Pt2Se10Ta2Zr (space group P-3m1), neutral Pt vacancy (VPt), simulation box of 45 atoms / r2SCAN+D3(BJ) / D(E) averaged from about 0.4 eV below to about 0.4 eV above EF: 0.334 states/eV per atom
AlCr3Se8Zn2 (space group R-3m), neutral Zn antisite on the Cr site (ZnCr), simulation box of 28 atoms / HSE06 / theoretical width of the largest electronic gap close to EF: 1.156 eV / theoretical highest occupied to lowest unoccupied eigenvalue gap: 0.000 eV / net spin magnetization integrated over the cell: 14 Bohr magnetons / largest local magnetic moment (spin contribution): 3.162 Bohr magnetons
antiperovskite Ca3SnO (space group Pm-3m) / r²SCAN / lattice parameter a: 4.818 angstrom [experiment: a = 4.83 Å (cubic antiperovskite)]
ordered Mg0.5Zn1.5SnO4 (space group C2/m), S substituting for O (SO) (next to 1 Mg, 2 Sn and 1 Zn), 1/16 substitution / r²SCAN / lattice parameter a: 10.76 angstrom / lattice parameter b: 6.270 angstrom / unit-cell parameter c: 6.054 angstrom / mean distance between the dopant and its 4 nearest neighbours: 2.375 angstrom / per-atom volume change ΔV/V0: 4.130 %
Co4Fe6NiPd (space group P4mm), Mn substituting for Co (MnCo) (next to 5 Co and 8 Fe), 25% Mn substitution / HSE06 / D(E) averaged from about 0.4 eV below to about 0.4 eV above EF: 0.327 states/eV per atom / spin polarisation of the electronic states near the Fermi level: -32.19 % / net spin magnetization integrated over the cell: 29.53 Bohr magnetons / largest local magnetic moment (spin contribution): 3.876 Bohr magnetons
CrIr5 (space group Amm2), neutral Cr antisite on the Ir site (CrIr) (site 1 of 5), simulation box of 36 atoms / mBEEF / D(E) averaged from about 0.4 eV below to about 0.4 eV above EF: 0.881 states/eV per atom
ScPt2In, (110) film, about 7 Å thick / v2-sregTM / D(E) averaged from about 0.2 eV below to about 0.2 eV above EF: 0.375 states/eV per atom
ordered Ga0.2Al0.8P0.8As0.2 (010) (space group Imm2), thickness t = 9.7 Å / PBEsol / theoretical smallest direct gap: 1.376 eV